DFT results

With B3LYP, we obtain for Co2VGa in Fm-3m a spin magnetic moment of Co of 1.38 Bohr magnetons and a spin magnetic moment of V of 0.44 Bohr magnetons. With r2SCAN+D3, we obtain for YMnO3 in P63cm, #185 a magnetic moment of 0.27 μ_B/atom. As measured, YMnO3 (hexagonal, P63cm) has a saturation moment per atom of 0.04 μB (in a saturating field, average per Mn over oxygen-deficient strained film on Al2O3 with coexisting ferromagnetic and antiferromagnetic regions, SQUID magnetometry). With optB88-vdW, we obtain for FeAl2O4 spinel a formation enthalpy of -2.69 eV atom⁻¹. Experimentally, it has a formation enthalpy of -470 kcal/mol (298 K). With DFT-r2SCAN, we obtain for bcc Na a mean atomic volume of 37.5 A^3/atom. In experiments on it, the volume is 39.49 Å³/atom (293 K, diffraction). Calculations on chalcopyrite CuAlSe2 with HSE06+D3 yield a computed band gap of 2.48 eV. Experiment gives it a band gap of 2.67 eV (chalcopyrite). With r2SCAN0, we obtain for La3Te4 in I-43d, #220 a computed band gap of 0.00 eV. With revPBE, we obtain for GdAlO3 perovskite in Pnma a total (electronic + ionic) dielectric constant of 22.4. Experimentally, it has a static permittivity of 19.5. With DFT-PBE, we obtain for hcp Er a mean atomic volume of 30.9 A^3/atom. In experiments on it, the volume is 30.50 Å³/atom (43 K, diffraction). Calculations on CeCu2Si2 in I4/mmm with optB88-vdW yield a G_iso of 70.2 GPa, a Young's modulus (isotropic average) of 174 GPa, an effective isotropic Poisson ratio of 0.238, an elastic stiffness constant C11 of 201 GPa, an elastic stiffness constant C12 of 49.4 GPa and an elastic stiffness constant C13 of 78.6 GPa. Calculations on rhombohedral Sb in R-3m with DFT-PBE yield an a-axis lattice constant of 4.375 Å and a unit-cell edge length c of 11.536 Å. In experiments on Sb (R-3m), a = 4.307, c = 11.273 Å (rhombohedral, hexagonal axes). Calculations on BaIrO3 in Pm-3m, #221 with RPBE yield a spin magnetic moment of Ir of 0.17 Bohr magnetons. Calculations on HgF2 in Fm-3m with BEEF-vdW yield an a-axis lattice constant of 5.699 Å. Experiment gives HgF2 (Fm-3m) a = 5.537 Å. Calculations on CsVO3 in Pbcm, #57 (structure relaxed at the r²SCAN level) with HSE06 with spin-orbit coupling yield a computed Eg^dir of 4.74 eV. With BLYP, we obtain for BaNiF4 in Cmc21, #36 an a-axis lattice constant of 4.231 Å, a lattice parameter b of 15.007 Å and a unit-cell edge length c of 5.945 Å. In the lab, BaNiF4 (Cmc21) shows a = 4.159, b = 14.492, c = 5.808 Å (296 K, diffraction, on the paper's own axes). With revPBE+D3, we obtain for manganosite (MnO) (remark: D3 may have made this false; without LO-TO splitting) a highest optical phonon frequency at Γ of 169 cm-1. In the lab, it shows a highest zone-centre phonon of 267.8 cm⁻¹ (rock salt, paramagnetic, single crystal, 300 K, inelastic neutron scattering). Calculations on tetragonal KO2 in I4/mmm, #139 with DFT-HSE06 (remark: in its own antiferromagnetic order) yield a magnetic moment of 0.00 μ_B/atom.